Within MACE-MPA-0 (machine-learned potential), tetragonal intermetallic VNi2Zn (space group P4/mmm) is found to have a cell volume per atom of 12 Å³/atom. Within HSE06+D3, triclinic GaBrCl2 (space group P1) is found to have a cell volume per atom of 25 Å³/atom. Within r2SCAN, rhombohedral GaAl3SbAs3 (space group R3m) is found to have a cell volume per atom of 24 Å³/atom. Within r2SCAN, tetragonal intermetallic AuCu2In (space group P4/mmm) is found to have a cell volume per atom of 15 Å³/atom. triclinic MgHgSn2AsP3 (space group P1) was studied in PBEsol, where its cell volume per atom equals 26 Å³/atom. Within HSE06, rhombohedral Sc3As2 (scandium arsenide) (space group R-3m) is found to have a cell volume per atom of 23 Å³/atom. Experiment gives Sc3As2 (Pnma) a volume of 20.49 Å³/atom (diffraction). rhombohedral VTaC2 (vanadium tantalum carbide) (space group R-3m) was studied in r2SCAN-L, where its cell volume per atom equals 10 Å³/atom. rhombohedral CdGaSbTe (space group R3m) (+2.25% biaxial strain in the (0001) plane) was studied in r2SCAN, where its cell volume per atom equals 33 Å³/atom. orthorhombic Al3BP3As (space group Pmm2) was studied in r2SCAN, where its cell volume per atom equals 19 Å³/atom. monoclinic intermetallic TaAu5 (space group P2/m) was studied in PBEsol, where its cell volume per atom equals 17 Å³/atom. Within r2SCAN, rhombohedral intermetallic Ni3Cu (space group R-3m) is found to have a cell volume per atom of 11 Å³/atom. cubic PdCu4Sb (palladium copper antimonide) (space group F-43m) was studied in MACE-MPA-0 (machine-learned potential), where its cell volume per atom equals 14 Å³/atom. Al2BPAs2 (space group P3m1) (at 6 GPa) was studied in PET-MAD-S 1.6 (machine-learned potential), where its cell volume per atom equals 18 Å³/atom. monoclinic TiSn2Se6 (titanium tin selenide) (space group C2/m) was studied in LDA, where its cell volume per atom equals 23 Å³/atom. cubic VNi3Se4 (vanadium nickel selenide) (space group P-43m) was studied in vdW-DF-cx, where its cell volume per atom equals 19 Å³/atom. Within HSE06, tetragonal La6Pb3O2 (lanthanum lead oxide) (space group I4/mmm) is found to have a cell volume per atom of 30 Å³/atom.